We ran HSE06+D3 on orthorhombic In2Te3 (indium telluride) (#36) (+1% biaxial strain in the (001) plane, other dimensions held) and found that its calculated band gap is 0.8 eV. Experimentally, unstrained In2Te3 (defect zincblende, F-43m) has a band gap of 1.12 eV.

We ran HSE06 hybrid DFT on tetragonal intermetallic NiPdAuZn3 (#139) (+1.5% biaxial strain in the (110) plane, other dimensions held) and found that its calculated band gap is 0.0 eV.

We ran r2SCAN+D3(BJ) on monoclinic Sc2 Si1 Te5 Y3 (#12) (+1.6% biaxial strain in the (010) plane, other dimensions held) and found that its calculated band gap is 0.0 eV.

We ran HSE06 hybrid DFT on orthorhombic ordered In0.25Al0.75As0.75P0.25 (#38) and found that its calculated band gap is 1.7 eV.

We ran HSE06 hybrid DFT on tetragonal Ba1 Cr1 Ni1 O5 Y1 (#99) and found that its calculated band gap is 0.0 eV.

When trigonal Cd1 Hg2 Se1 Te2 (#156) is calculated with HSE06 hybrid DFT, the calculated band gap is 0.2 eV.

When triclinic intermetallic Fe10CoPt (#2) is calculated with HISS, the calculated band gap is 0.0 eV.

When hexagonal ordered InSb0.5As0.5 (#187) (at 4 GPa) is calculated with r2SCAN-L, the calculated band gap is 0.0 eV. Experimentally, InSb0.5As0.5 (alloy, zinc blende, F-43m) has a band gap of 0.11 eV (film, 5 K, magneto-infrared transmission).